DFT results

Mo3 Nb3 Si1 Sn1 (10-14) surface in R3
functional: r²SCAN
E_surf: 2.46 J/m^2

Hf1 In2 O5 in Pnma
functional: HSE
computed minimum direct band gap: 3.17 eV

Ca2In in Pnma
functional: r²SCAN
mean atomic volume: 32.0 Å³ per atom
measured: volume 32.53 Å³/atom (diffraction)

Bi7 O18 Ta3 in P1, beryllium at an interstitial site
functional: r2SCAN, against HSE06's band edges
donor depth below E_c: 0.70 eV
distance of the deepest charge transition level from the closer band edge: 0.70 eV

Mo1 P1 Zr1 in P-62m
functional: r²SCAN
ρ: 7.57 g/cc
formation energy with respect to competing phases: -35 meV/atom
cohesive energy: 5.98 eV/atom
density of states at the Fermi energy: 0.38 per eV per atom

Hf1 Sb16 Si7 Zn8 (1 0 0) surface in I-4
functional: r²SCAN
E_surf: 0.63 J/m^2

MnCoGe4 in I4/m, dilute Sn solute
functional: r²SCAN
enthalpy of dissolution per Sn atom: 0.30 eV
tin solution energy E_sol at saturation: 0.30 eV
volume change per Sn solute atom: 7.5 Å3

Ag16 Bi1 Mg7 O32 in I-4
functional: GGA-PBEsol
heat of formation: -0.78 eV/atom